Calculated properties

- PbCd3S4 (Pm, monoclinic): B3LYP strong-absorption onset (α = 10 μm⁻¹) 3.273 eV, R at 589 nm 18.35 %, index of refraction at 589 nm 2.499, 589 nm extinction coefficient 0.000, index of refraction at 193 nm 2.369, 193 nm extinction coefficient 1.782
- C10H9BrClNO2 (P21, monoclinic), at 2 GPa: r²SCAN+rVV10+SOC volume per atom 9 Å3/atom [experiment: C10H9BrClNO2 (P21) at ambient pressure: volume = 10.69 Å³/atom (110 K, diffraction)]
- SbTiO3 (R3m, rhombohedral): HSE calculated band gap E_g 1.9 eV
- RuAsS (P21, monoclinic): TM (remark: doubtful: it includes the strain energy of another functional's geometry) formation energy from the elements -0.6 eV per atom
- Ag2ZnSiTe4 (I-4): GGA-PBEsol (remark: without LO-TO splitting) highest-frequency Γ mode without LO–TO splitting 334 cm-1
- Nb3Co2Rh (Cm, monoclinic), at 3 GPa: r²SCAN longest center-to-vertex distance in the Rh coordination polyhedron 2.896 Å, change in cell volume -1.323 %
- Ba2Au2Zn (C2/m, monoclinic), -0.8% biaxial strain in the (001) plane: HSE calculated band gap E_g 0.0 eV
- LiVPb2O6 (R3, rhombohedral): r²SCAN (remark: doubtful: two programs disagree under PBEsol) cell parameter along the c axis 14.77 Å